DFT results

When substitutional iron on the zinc site (site 1 of 3) in Hg₂Zn₃Se₃Te₂ [Cm, no. 8] (site fraction 1/9) is calculated with r2SCAN, the lattice parameter a is 14.20 Å, the unit-cell parameter b is 4.257 Å, the c is 10.46 Å, the average distance from the dopant site to its 4 nearest neighbors is 2.584 Å and the relative change in volume per atom is 0.015 %.
When substitutional cadmium on the tungsten site in WP₂ [C2/m, no. 12] (site fraction 1/12) is calculated with r2SCAN, the lattice parameter a is 8.568 Å, the unit-cell parameter b is 3.225 Å, the c is 7.491 Å, the average distance from the dopant site to its 11 nearest neighbors is 2.829 Å and the relative change in volume per atom is 2.290 %.
We ran r2SCAN on Cd substituting for Ga (next to 1 Ga, 5 Hf and 3 Zn) in Hf3ZnGa3 [C2/m] (1 in 18) and found that its lattice parameter a is 10.08 Å, its unit-cell parameter b is 3.986 Å, its c is 13.14 Å, its average distance from the dopant site to its 9 nearest neighbors is 2.813 Å and its relative change in volume per atom is 0.902 %.
When substitutional silicon on the tin site in SnPSe₃ [P2₁/c, no. 14] (site fraction 1/8) is calculated with r2SCAN, the lattice parameter a is 7.203 Å, the unit-cell parameter b is 7.749 Å, the c is 12.13 Å, the average distance from the dopant site to its 10 nearest neighbors is 3.276 Å and the relative change in volume per atom is 0.329 %.
We ran HSE06 on substitutional boron on the silicon site in Ba₂SiO₄ [P2₁/m, no. 11] (site fraction 1/8) and found that its lattice parameter a is 5.813 Å, its unit-cell parameter b is 5.730 Å, its c is 7.737 Å, its average distance from the dopant site to its 4 nearest neighbors is 1.483 Å and its relative change in volume per atom is -1.135 %.
We ran r2SCAN on YInSe₂ [R3m, no. 160] and found that its lattice parameter a is 4.120 Å and its c is 23.54 Å.
We ran r2SCAN on substitutional cobalt on the ruthenium site in RuGa₂ [Fddd, no. 70] (site fraction 1/16) and found that its lattice parameter a is 4.721 Å, its unit-cell parameter b is 8.179 Å, its c is 8.674 Å, its average distance from the dopant site to its 10 nearest neighbors is 2.639 Å and its relative change in volume per atom is -0.291 %.
We ran r2SCAN on substitutional gold on the zinc site in ZnGa₂S₄ [P4̄2m, no. 111] (site fraction 1/4) and found that its lattice parameter a is 5.175 Å, its c is 5.495 Å, its average distance from the dopant site to its 4 nearest neighbors is 2.450 Å and its relative change in volume per atom is 1.483 %.
We ran r2SCAN on substitutional phosphorus on the carbon site in Hf₂CSb [R3̄m, no. 166] (site fraction 1/7) and found that its lattice parameter a is 3.510 Å, its c is 20.33 Å, its average distance from the dopant site to its 6 nearest neighbors is 2.530 Å and its relative change in volume per atom is 2.745 %.
We ran PBEsol on Co₄Pd₃Ni₃ [P3m1, no. 156] and found that its lattice parameter a is 2.581 Å and its c is 20.57 Å.
We ran PBEsol on substitutional platinum on the ruthenium site in cubic Laves phase PuRu₂ (site fraction 1/16) (remark: doubtful) and found that its lattice parameter a is 7.410 Å, its average distance from the dopant site to its 6 nearest neighbors is 2.652 Å and its relative change in volume per atom is 0.604 %.
We ran r2SCAN on V substituting for W in NbW2MoCo8 [P-4m2] (1 in 4) and found that its lattice parameter a is 4.724 Å, its c is 6.690 Å, its average distance from the dopant site to its 16 nearest neighbors is 2.800 Å and its relative change in volume per atom is -0.482 %.
We ran PBEsol on TiP₄ [Cmmm, no. 65] and found that its lattice parameter a is 5.013 Å, its unit-cell parameter b is 10.14 Å, its c is 3.083 Å, its density is 3.641 g/cm³, its mean nearest-neighbour distance is 2.273 Å and its mean P–neighbor distance (2 nearest neighbors) is 2.213 Å.
We ran r2SCAN on TiS2 [I4/m] and found that its lattice parameter a is 12.57 Å and its c is 3.426 Å.
We ran r2SCAN on Zr₆VTe₂ [P6̄2m, no. 189] and found that its lattice parameter a is 7.799 Å and its c is 3.707 Å.
We ran r2SCAN on Sr substituting for La in LaCoSi3 [I4mm] (1 in 5) and found that its lattice parameter a is 4.158 Å, its c is 9.668 Å, its average distance from the dopant site to its 17 nearest neighbors is 3.190 Å and its relative change in volume per atom is -0.021 %.
When CoNiCuAl₂ [P3m1, no. 156] is calculated with r2SCAN, the lattice parameter a is 3.927 Å, the c is 4.848 Å, the density is 6.030 g/cm³, the mean nearest-neighbour distance is 2.378 Å and the shortest interatomic distance d_min is 2.325 Å.
We ran r2SCAN on substitutional lead on the lithium site (site 2 of 5) in Li₄TeO₅ [P1̄, no. 2] (site fraction 1/16) and found that its lattice parameter a is 5.203 Å, its unit-cell parameter b is 5.332 Å, its c is 8.356 Å, its average distance from the dopant site to its 4 nearest neighbors is 2.418 Å and its relative change in volume per atom is 12.64 %.
We ran r2SCAN on substitutional rhenium on the magnesium site in chalcopyrite MgSiP₂ (25% Re doping) and found that its lattice parameter a is 5.589 Å, its c is 10.42 Å, its average distance from the dopant site to its 4 nearest neighbors is 2.314 Å and its relative change in volume per atom is -2.496 %.
We ran r2SCAN on Nb substituting for Mo in Ti2Mo2Rh [I4/mmm] (1 in 10) and found that its lattice parameter a is 3.123 Å, its c is 15.76 Å, its average distance from the dopant site to its 8 nearest neighbors is 2.728 Å and its relative change in volume per atom is 0.632 %.
When NiAgIn₂ [Imm2, no. 44] is calculated with r2SCAN, the lattice parameter a is 2.923 Å, the unit-cell parameter b is 4.314 Å, the c is 11.95 Å, the density is 8.732 g/cm³, the mean nearest-neighbour distance is 2.666 Å and the shortest interatomic distance d_min is 2.618 Å.
When ScBiS₃ [P2₁/m, no. 11] is calculated with HSE06, the lattice parameter a is 6.389 Å, the unit-cell parameter b is 3.830 Å and the c is 11.21 Å.
We ran r2SCAN on Sr₂LaTaO₆ [P2₁/c, no. 14] and found that its lattice parameter a is 5.889 Å, its unit-cell parameter b is 6.069 Å and its c is 10.25 Å.
We ran r2SCAN on substitutional sulfur on the fluorine site in PtAgF₆ [R3̄, no. 148] (site fraction 1/24) and found that its lattice parameter a is 5.082 Å, its c is 14.80 Å, its average distance from the impurity site to its closest neighbour is 2.153 Å and its relative change in volume per atom is 1.471 %.
We ran r2SCAN on substitutional silicon on the indium site (site 3 of 6) in a sheet of In₆Ga₂TeSe₇ (site fraction 1/12) and found that its lattice parameter a is 4.060 Å, its unit-cell parameter b is 13.73 Å, its vertical distance between the top and bottom atoms is 5.430 Å, its average distance from the dopant site to its 4 nearest neighbors is 2.471 Å and its ΔA_atom/A_atom is 0.050 %.
When Hf₅Mo₅Ge₆ [P321, no. 150] is calculated with r2SCAN, the lattice parameter a is 7.724 Å and the c is 5.292 Å.
When a substitutional palladium impurity in body-centered cubic Ta (site fraction 1/32) is calculated with r2SCAN, the lattice parameter a is 3.298 Å, the average distance from the dopant site to its 8 nearest neighbors is 2.856 Å and the relative change in volume per atom is -0.662 %.
Experimentally, HgF2 (Fm-3m) has a = 5.54 Å (fluorite type). When cubic HgF₂ is calculated with HSE06, the lattice parameter a is 5.565 Å, the density is 9.193 g/cm³, the mean nearest-neighbour distance is 2.410 Å and the shortest interatomic distance d_min is 2.410 Å.
We ran HSE06 on K₂CaBr₄ [C2/m, no. 12] and found that its lattice parameter a is 14.56 Å, its unit-cell parameter b is 4.301 Å, its c is 9.049 Å, its density is 2.976 g/cm³, its mean nearest-neighbour distance is 3.031 Å and its β (conventional cell) is 120.4 degrees.
Experiment gives Cu2ZnGeS4 (I-4) a = 5.342, c = 10.51 Å (X-ray diffraction). We ran r2SCAN on kesterite Cu₂ZnGeS₄ [I4̄, no. 82] and found that its lattice parameter a is 5.310 Å and its c is 10.52 Å.
When substitutional silicon on the copper site in 2H-YCuO₂ (12.5% Si doping) is calculated with r2SCAN, the lattice parameter a is 3.557 Å, the c is 11.07 Å, the average distance from the dopant site to its 2 nearest neighbors is 1.664 Å and the relative change in volume per atom is -0.810 %.
We ran r2SCAN on substitutional hafnium on the molybdenum site in V₂MoCr [Fm3̄m, no. 225] (site fraction 1/8) and found that its lattice parameter a is 5.989 Å, its average distance from the dopant site to its 8 nearest neighbors is 2.671 Å and its relative change in volume per atom is 1.289 %.